## tetragonal YHf2Rh3(101) (P4/mmm, tetragonal), 9.2 Å thin film
vdW-DF3-opt1 results
remark: doubtful: it includes the strain energy of another functional's geometry
E_surf: 2.13 J m-2

## MnFe2PdNi2, (110) surface slab, roughly 7 angstroms thick, using the ordered phase's crystallographic axes, outermost manganese atoms replaced by platinum
HSEsol results
calculated E_gap: 0.00 eV

## ScFe6Ge4 (R-3m), (0001) surface, 6.5 Å film
PBEsol+DMFT results
remark: not the ground state
largest long-lived d-shell local moment in the paramagnetic state: 1.856 μ_B
largest instantaneous d-shell magnetic moment: 2.402 μ_B
m*/m_band: 4.475

## monoclinic CaSCl (C2/m, monoclinic)
optB88-vdW results
calculated E_gap: 0.54 eV

## CaPd4In2, (100) surface slab, roughly 12 angstroms thick, using the ordered phase's crystallographic axes, outermost calcium atoms replaced by strontium
HSE06 results
calculated E_gap: 0.00 eV

## HfNbSnS6 (P312), sheet, 2 layers
r2SCAN+D3(BJ) results
E_vac − E_F: 5.81 eV

## monoclinic ordered Ga0.25Al0.75As (Cm, monoclinic), neutral As vacancy (V_As) (site 3 of 8), 32-atom supercell
HSE06 results
remark: doubtful: the run may have ended in a false, metastable or unconverged electronic or spin state
calculated largest eigenvalue gap in the neighborhood of the Fermi level: 0.612 eV
experimental value: undoped Ga0.25Al0.75As (alloy, F-43m): band gap 2.0 eV (300 K, indirect, Schottky barrier photoresponse)

## Heusler NbNi2Sn(110), 6.5 Å thin film
GAM results
E_vac − E_F: 4.44 eV

## tetragonal CaPtAl(100) (P4/nmm, tetragonal), 10.5 Å thin film
PBEsol results
E_surf: 1.16 J m-2

## Ti4N3 (R-3m)
MEAM (force field) results
remark: doubtful: the cell is unstable against strain in DFT
C44: 75.43 GPa
Poisson's ratio from the Hill-averaged bulk and shear moduli: 0.303
aggregate compressional wave velocity V_P: 8.143 km s⁻¹
polycrystalline shear wave velocity: 4.332 km s⁻¹
Debye temperature from elastic constants: 655.7 K

## TaWMoP3 (R3), Ti substituting for Ta, 1 in 4
r2SCAN+SOC results
near-Fermi-level density of states (DOS, window half-width ≈ 0.4 eV): 0.442 states/eV per atom

## trigonal TiTa3W2N6 (P3m1, trigonal), neutral W vacancy (V_W) (site 1 of 2), 48-atom supercell
r2SCAN results
average outward movement of the atoms coordinating the defect site: 0.043 angstrom
largest host-atom relaxation distance: 0.123 angstrom

## hexagonal ordered W0.75Mo0.25C(11-20) (P-6m2, hexagonal), 5.8 Å thin film
r2SCAN results
calculated E_gap: 0.00 eV

## monoclinic In5AlP3Sb3 (Cm, monoclinic), neutral P vacancy (V_P) (site 2 of 3), 36-atom supercell
HSE06 results
calculated largest eigenvalue gap in the neighborhood of the Fermi level: 0.347 eV
calculated HOMO-LUMO gap: 0.000 eV

## Au2Ga5, (001) surface slab, roughly 10 angstroms thick, using the ordered phase's crystallographic axes, outermost gold atoms replaced by mercury
PBEsol results
near-Fermi-level density of states (DOS, window half-width ≈ 0.2 eV): 0.349 states/eV per atom

## rhombohedral LaVO3 (R-3c, rhombohedral)
vdW-DF-cx results
remark: not the ground state
near-Fermi-level density of states (DOS, window half-width ≈ 0.4 eV): 0.485 states/eV per atom
spin polarisation of the electronic states near the Fermi level: 89.95 %
largest single-site spin moment (m_max): 1.716 μ_B
experimental value: LaVO3 (phase not stated): ordered moment 1.31 μB (for V, 4.2 K)

## monoclinic CsCrTe2 (C2/m, monoclinic)
MACE-MPA-0 (machine-learned potential) results
V/N: 33.6 Å3/atom

## NbIr3 (R-3m)
HSE06 results
V/N: 14.6 Å3/atom
experimental value: NbIr3 (Pm-3m): volume 14.72 Å³/atom (diffraction)

## tetragonal ScPtPdZn (I-4m2, tetragonal)
rMS-RPBEl results
near-Fermi-level density of states (DOS, window half-width ≈ 0.2 eV): 0.335 states/eV per atom
average v_F: 6.400 10⁵ m/s

## MgAgSn (I4/mmm), Cu substituting for Ag, 1 in 10
r2SCAN results
a-axis lattice constant: 3.243 angstrom
unit-cell parameter c: 24.46 angstrom
⟨d⟩ from the doped site to its 8 NNs: 2.731 angstrom
relative variation of the volume per atom: -0.632 %

## Hf6Sb2As, (10-10) surface slab, slab thickness of about 13 Å, surface indexed in the ordered cell
HISS results
E_vac − E_F: 4.03 eV

## chalcopyrite AgAlSe2 (I-42d), Na substituting for Ag, 1 in 10
MACE-MPA-0+D3(BJ) (machine-learned potential) results
substitution energy: -1.70 eV

## trigonal La10Ge3As3 (P31m, trigonal), neutral H interstitial (H_i), 48-atom supercell
r2SCAN+SOC results
near-Fermi-level density of states (DOS, window half-width ≈ 0.4 eV): 0.869 states/eV per atom

## Mg3Y2 (P4/mmm), neutral Y vacancy (8-fold site), 40-atom cell, Y-rich
PBEsol results
formation energy: 1.72 eV